Formula	Symmetry	System	Functional	Remark	Result	experimental value
MgBe<sub>2</sub>N<sub>2</sub>	P-3m1	-	HSE06	-	theoretical direct gap E<sub>g</sub>^dir 6.60 eV	-
Zr<sub>2</sub>Pt<sub>5</sub>In<sub>4</sub>	P3m1	spin-paired calculation	r2SCAN	-	ρ<sub>calc</sub> 12.71 g/cm^3; cohesive energy per atom 5.28 eV atom⁻¹; DOS at E<sub>F</sub> 0.383 per eV per atom	-
MnPt<sub>3</sub>O<sub>6</sub>	Cmmm	-	r2SCAN+U	-	total magnetic moment per atom 0.00 μB per atom	-
LiV<sub>2</sub>F<sub>6</sub>	R3	-	r2SCAN+U	-	average volume per atom 11.7 Å³ per atom	-
PbNiF<sub>6</sub>	R-3	-	r2SCAN+U	-	total magnetic moment per atom 0.00 μB per atom	-
TlLuTe<sub>2</sub>	R3m	-	r2SCAN+rVV10	-	total magnetic moment per atom 0.00 μB per atom	-
Sc3Te	Pm-3m	-	PBE	-	formation energy -0.40 eV atom⁻¹	-
NaBa<sub>11</sub>Nd<sub>6</sub>Zn<sub>36</sub>	Imm2	point defect Li<sub>i</sub>	PBEsol	4f moments left out	binding energy (BE) of one additional Li atom -0.19 eV; insertion voltage for a single Li atom -0.19 V; ΔV on adding one Li atom 12.5 Å3; M<sub>tot</sub>(host cell + one Li atom) − M<sub>tot</sub>(host cell) 0.00 μB	-
Rb<sub>2</sub>Zn<sub>3</sub>S<sub>4</sub>	Ibam	-	r2SCAN	-	ε<sub>elec</sub> from r2SCAN 4.18	-
NbRhSi	Pnma	-	PBE	-	average volume per atom 14.8 Å³ per atom	volume 14.48 Å³/atom (diffraction)
U<sub>2</sub>CN	R-3m	-	r2SCAN	the crystal is unstable	energy released on reaction with ice 3.64 eV per molecule	-
KCd4As3	R-3m	-	r2SCAN	-	average volume per atom 26.4 Å³ per atom	volume 25.91 Å³/atom (200 K, diffraction)
LaPtAs<sub>2</sub>	Pnma	-	r2SCAN	-	formation energy -1.00 eV atom⁻¹	-
Li2NbVO6	C2	no spin	r2SCAN+U	-	average volume per atom 13.5 Å³ per atom	-
rock-salt SnSe	-	-	r2SCAN	-	theoretical band gap 0.00 eV	SnSe (phase not stated): band gap 0.9 eV (indirect, bulk)
Ba2BC2N2(CN)	Cm	compare: mixture	RPBE against the same mixture	-	E<sub>RPBE</sub>(compound) − E<sub>RPBE</sub>(competing-phase mixture) 312 meV atom⁻¹	-